Calculated properties

According to r²SCAN+rVV10, Cs2HgH2Br6 (space group C2/m) has a cell volume per atom of 31.2 A^3/atom.
According to r2SCAN, Cs3Hg2PdF9 (space group P-3m1) has a cell volume per atom of 18.4 A^3/atom.
At the r2SCAN level, monoclinic Pd3RhB2 (space group No. 12) shows a cell volume per atom of 12.5 A^3/atom.
According to r2SCAN, Tl6OsF12 (space group P-1) has a cell volume per atom of 19.6 A^3/atom.
According to r²SCAN+rVV10, monoclinic C8H10O2 (space group No. 14) has a cell volume per atom of 8.2 A^3/atom.
According to r2SCAN, tetragonal AlPd4Mg5 (space group No. 123) has a cell volume per atom of 16.3 A^3/atom.
According to r2SCAN, Zr5C4 (space group R-3m) has a cell volume per atom of 14.6 A^3/atom.
According to r²SCAN+rVV10, tetragonal ZrCs4Te4 (space group No. 137) has a cell volume per atom of 50.8 A^3/atom.
At the r2SCAN level, orthorhombic Ni2Zr3Si3 (space group No. 63) shows a cell volume per atom of 15.6 A^3/atom.
As measured, C3H4LiN7O (P-1) has a volume of 9.96 Å³/atom (150 K, diffraction). According to r²SCAN+rVV10, triclinic C3H4LiN7O (space group No. 2) has a cell volume per atom of 9.6 A^3/atom.
At the r²SCAN+U level, monoclinic PuTl2Cl6 (space group No. 14) shows a cell volume per atom of 32.4 A^3/atom.
At the r²SCAN+rVV10 level, Cs2MnSnS4 (space group Fddd) shows a cell volume per atom of 32.1 A^3/atom.
According to r2SCAN, tetragonal AgIrBaGe (space group No. 129) has a cell volume per atom of 24.9 A^3/atom.
According to r²SCAN+rVV10, monoclinic PdBa4I4 (space group No. 12) has a cell volume per atom of 44.8 A^3/atom.
According to r²SCAN+U, monoclinic UCdNa2Br8 (space group No. 10) has a cell volume per atom of 32.5 A^3/atom.
According to r2SCAN, hexagonal GaIrSr (space group No. 187) has a cell volume per atom of 23.7 A^3/atom.
According to r2SCAN, tetragonal Zn3AuPd2 (space group No. 123) has a cell volume per atom of 14.5 A^3/atom.
At the r2SCAN level, monoclinic Sn2In8Mg (space group No. 12) shows a cell volume per atom of 28.5 A^3/atom.
At the r2SCAN level, monoclinic Ag5TbBa2S6 (space group No. 12) shows a cell volume per atom of 23.3 A^3/atom.
At the r²SCAN+rVV10 level, monoclinic La4GeTeSe2 (space group No. 10) shows a cell volume per atom of 30.3 A^3/atom.
At the r²SCAN+rVV10 level, orthorhombic CeCsSeF2 (space group No. 63) shows a cell volume per atom of 26.3 A^3/atom.
At the r2SCAN level, tetragonal PtNi15Fe4 (space group No. 123) shows a cell volume per atom of 11.1 A^3/atom.
At the r2SCAN level, Cs2BO2(OH) (space group Pnma) shows a cell volume per atom of 18.7 A^3/atom.
According to r²SCAN+rVV10, triclinic C2H9N9O (space group No. 2) has a cell volume per atom of 8.1 A^3/atom.
According to r2SCAN, monoclinic PuPtBa2O6 (space group No. 12) has a cell volume per atom of 16.3 A^3/atom.
At the r2SCAN level, monoclinic PdCuRbS5 (space group No. 11) shows a cell volume per atom of 22.2 A^3/atom.
At the r²SCAN+U level, orthorhombic Co2RbCs2F7 (space group No. 44) shows a cell volume per atom of 16.8 A^3/atom.
At the r2SCAN level, monoclinic Pu2HgCuO8 (space group No. 6) shows a cell volume per atom of 13.5 A^3/atom.
At the r²SCAN+rVV10 level, rhombohedral GaIrCaBa (space group No. 160) shows a cell volume per atom of 32.0 A^3/atom.
Measurements on Ni5Ce (P6/mmm) find a volume of 13.62 Å³/atom (diffraction). According to r2SCAN, hexagonal Ni5Ce (space group No. 191) has a cell volume per atom of 13.4 A^3/atom.
According to r²SCAN+rVV10, Cs2IrS2 (space group Immm) has a cell volume per atom of 28.2 A^3/atom.
At the r2SCAN level, monoclinic Ir3Te4S2 (space group No. 12) shows a cell volume per atom of 21.6 A^3/atom.